First-principles data

compound & symmetry & system & functional & remark & cell volume per atom [Å^3/atom] & experimental value \\
\hline
AuSb & P2$_1$/m & - & DFT (PBEsol) & - & 21.8 & - \\
ScSCl & Pmmn & - & r2SCAN+D3(BJ) & - & 22.9 & - \\
Cd$_7$S$_4$TeSe$_2$ & Cm & - & r2SCAN+D4 & - & 27.3 & - \\
Li$_2$SnGeS$_4$ & Cm & - & DFT (r2SCAN) & - & 21.7 & - \\
antimony phosphate & Cmcm & - & DFT (PBEsol) & - & 13.6 & - \\
In$_2$Ga$_4$PAs$_5$ & Pmm2 & -1.2% uniaxial strain along [001] & hybrid DFT (HSE06) & - & 24.1 & - \\
Ca$_2$RuNiGe$_2$ & P$\bar{4}$m2 & - & DFT (r2SCAN) & - & 19.6 & - \\
herzenbergite (tin monosulfide) & - & - & BLYP & doubtful: it relaxed to a cell whose proportions differ from the given one's by over 8% & 31.7 & volume 24.31 Å³/atom (diffraction) \\
LaCr2Ge2C & P4/mmm & - & MACE-MPA-0 (machine-learned potential) & - & 15.5 & - \\
LaNi$_4$Ge & Cmmm & - & DFT (r2SCAN) & - & 14.5 & - \\
Cl$_3$F & Cmc2$_1$ & at 8 GPa & rVV10 & - & 17.6 & - \\
AuGaSTe & Cc & - & MACE-MPA-0+D3(BJ) (machine-learned potential) & - & 24.9 & - \\
Mg2Cu3Sb & R-3m & - & hybrid DFT (HSE06) & - & 16.8 & - \\
K$_3$InBr$_4$ & I4/mmm & +2.4% biaxial strain in the (001) plane & PET-OMat-S (machine-learned potential) & - & 39.2 & - \\
IrGe & P213 & - & hybrid DFT (HSE06) & - & 14.3 & IrGe (Pnma): volume 15.37 Å³/atom (diffraction) \\
Mg2Cd4SeSTe4 & Cm & - & DFT (PBEsol) & - & 30.9 & - \\